Calculated properties

With hybrid DFT (HSE06), we obtain for SrLa2SnO6 in R3 (R3 order with 62% unlike pairs) (remark: doubtful: a label or description may not fit the structure that was computed) an average volume per atom of 15.8 A^3/atom.
Measurements on TiFe2Ga (Fm-3m) find a volume of 12.54 Å³/atom (diffraction). Calculations on TiFe2Ga in Fm-3m with SevenNet-0 (machine-learned potential) yield an average volume per atom of 12.3 A^3/atom.
With EAM (force field), we obtain for Ti2CuAl2 in R3m an average volume per atom of 16.4 A^3/atom.
Calculations on Ni3P2 in P-4m2 with DFT (r2SCAN) yield an average volume per atom of 12.0 A^3/atom.
Experimentally, HgTe (F-43m) at ambient pressure has a volume of 34.01 Å³/atom (diffraction). Calculations on rock-salt HgTe (under 3 GPa) with MACE-MPA-0 (machine-learned potential) yield an average volume per atom of 27.8 A^3/atom.
With DFT-PBEsol, we obtain for Ni3Ag6InSb in Cm (+1% uniaxial strain along [010]) an average volume per atom of 15.7 A^3/atom.
With DFT-PBEsol, we obtain for Cs2BaCdAs2 in C2 an average volume per atom of 37.2 A^3/atom.
Calculations on Sc3Rh2Pt in P4/mmm ((001) biaxial strain, ε = -3%) with r2SCAN+SOC yield an average volume per atom of 16.6 A^3/atom.